First-principles data

rev-vdW-DF2 run on FePSe3 (R-3) (remark: doubtful: it relaxed to a cell whose proportions differ from the given one's by over 8%) finished: volume per atom = 19 A^3/atom; vs lab value: FePSe3 (R3): volume = 22.43 Å³/atom (diffraction)
DFT (PBEsol) run on YGaS3 (R3c), at 0.5 GPa (remark: doubtful) finished: average distance from each atom to its closest neighbor = 2.296 Å
MACE-MPA-0 (machine-learned potential) run on CdZn4Se5 (I-4m2), under uniaxial strain of -3% in the [001] direction, other dimensions fixed finished: E(ε) − E(0) = 5.143 meV per atom, uniaxial stress (+ tensile, − compressive) = -2.226 GPa
DFT (PBE) run on barium titanium oxide (BaTiO3) (Amm2), -4.5% (010) biaxial strain finished: εs = 37; vs lab value: unstrained BaTiO3 (orthorhombic, Amm2): static permittivity = 800 (213 to 268 K, approximate, below 1e8 Hz)
DFT (PBE) run on Ti2Ta2Ni2C (I-4m2) finished: largest on-site spin moment = 0.000 μ_B
DFT (PBE) run on TiNbN2 (P3m1) finished: DOS(EF) = 0.687 states/eV per atom, mean magnitude of the group velocity on the Fermi surface = 3.030 10⁵ m/s
DFT (PBEsol) run on W3MoCrN5 (P3m1), -1% uniaxial strain along [0001] finished: strain averaged over the two transverse directions = 0.302 %
DFT (PBE) run on Pt2GeSi (Pmma), -1.5% (001) biaxial strain finished: volume per atom = 15 A^3/atom
DFT (PBE) run on Al4As3PO16 (I-4), uniaxial strain ε = -1.5% along [001] finished: volume per atom = 17 A^3/atom
DFT (PBE) run on cubic vanadium monoxide (remark: not the ground state; doubtful) finished: density of states within about 0.2 eV of the Fermi energy = 1.310 states/eV per atom
DFT (PBE) run on RbAuSe (Cmcm) finished: distance from rubidium to the furthest atom in its first coordination sphere = 4.299 Å
DFT (PBEsol) run on HZO (HfZrO4) (P2_1/m), under uniaxial strain of +1% in the [100] direction, other dimensions fixed finished: average distance from each atom to its closest neighbor = 2.060 Å, smallest first-neighbour distance of hafnium = 2.054 Å, distance from hafnium to the furthest atom in its first coordination sphere = 2.060 Å
r2SCAN meta-GGA run on In5GaN6 (P3m1), -2% uniaxial strain along [11-20] finished: unit cell dimension a = 3.493 Å, unit-cell edge length c = 17.07 Å, ρ = 6.797 g/cc, average distance from each atom to its closest neighbor = 2.098 Å, smallest first-neighbour distance of indium = 2.134 Å, distance from indium to the furthest atom in its first coordination sphere = 2.184 Å
DFT (PBE) run on Cs2TlFeF6 (Fm-3m), +2.25% shear strain between [110] and [001] finished: largest on-site spin moment = 4.297 μ_B
DFT (PBEsol) run on SnMoSe4, freestanding sheet finished: work function Φ = 5.4 eV
r2SCAN meta-GGA run on zinc metagermanate (ZnGeO3) (R3c), at the lattice parameters of ZnSnO3 finished: conduction-band effective mass = 0.17 mₑ
DFT (PBE) run on Ba2PbSnO6 (C2/m) finished: volume per atom = 16 A^3/atom
PW91 run on Ni2Al5 (P6_3/mmc) finished: density of states within about 0.4 eV of the Fermi energy = 0.356 states/eV per atom
r²SCAN+D3(BJ) run on 2H-niobium diselenide (P6_3/mmc), +1% (0001) biaxial strain finished: relative change in the (0001) interplanar spacing = -0.563 %
r2SCAN meta-GGA run on Sb4S3Se3 (P2/m) (remark: doubtful: it includes the strain energy of another functional's geometry) finished: ΔHf = -0.2 eV atom⁻¹
r2SCAN meta-GGA run on AgCuPdSn (R3m), at 6 GPa finished: unit cell dimension a = 4.447 Å, unit-cell edge length c = 21.87 Å, ρ = 10.55 g/cc, average distance from each atom to its closest neighbor = 2.631 Å, smallest first-neighbour distance of silver = 2.576 Å, distance from silver to the furthest atom in its first coordination sphere = 3.342 Å
r²SCAN+rVV10 run on ScB2N3 (C2/m) finished: ρ = 2.793 g/cc, average distance from each atom to its closest neighbor = 1.522 Å, unit cell dimension a = 13.86 Å, lattice constant b = 2.659 Å, unit-cell edge length c = 8.164 Å, β (conventional cell) = 120.9 deg
DFT (PBE) run on brunogeierite (GeFe2O4), at 6 GPa finished: volume per atom = 10 A^3/atom; vs lab value: GeFe2O4 (Fd-3m) at ambient pressure: volume = 10.63 Å³/atom (diffraction)
DFT (PBE) run on rutile SnO2 (P42/mnm), started as Imma finished: volume per atom = 13 A^3/atom; vs lab value: volume = 11.91 Å³/atom (diffraction)
r²SCAN+SOC run on B4Si (R-3m) finished: ΔHf = 0.3 eV atom⁻¹; vs lab value: formation enthalpy = -0.1794 eV/atom (298 K)
DFT (PBEsol) run on LiScCu2O4 (P4/mmm) (remark: doubtful: it includes the strain energy of another functional's geometry) finished: ΔHf = -1.7 eV atom⁻¹
DFT-LDA run on 1T-HfSe2 (P-3m1), +3% biaxial strain in the (0001) plane, other dimensions held finished: lowest Γ-point phonon frequency excluding acoustic modes (imaginary reported as negative) = 92.93 cm^-1
r2SCAN meta-GGA run on K3PdMnO4 (Cmcm) finished: calculated E_CBM − E_VBM over the mesh k-points only (may exceed the true Eg, taken as 0 if below 0.1 eV) = 1.37 eV
PBE+D3(BJ) run on 4H-tin(IV) sulfide finished: volume per atom = 22 A^3/atom
HSE06@PBE run on wurtzite ZnSe (P63mc), -1.5% biaxial strain in the (0001) plane finished: calculated band-gap energy = 2.4 eV; vs lab value: unstrained ZnSe (wurtzite, P63mc): band gap = 2.8 eV (0 K, direct)
HSE06@PBE run on zinc-blende AlP (F-43m), -1.5% uniaxial strain along [001] finished: calculated band-gap energy = 2.2 eV; vs lab value: unstrained AlP (F-43m): band gap = 2.45 eV (300 K, indirect absorption edge)
DFT (PBEsol) run on CoNiSi4 (R-3m) finished: volume per atom = 13 A^3/atom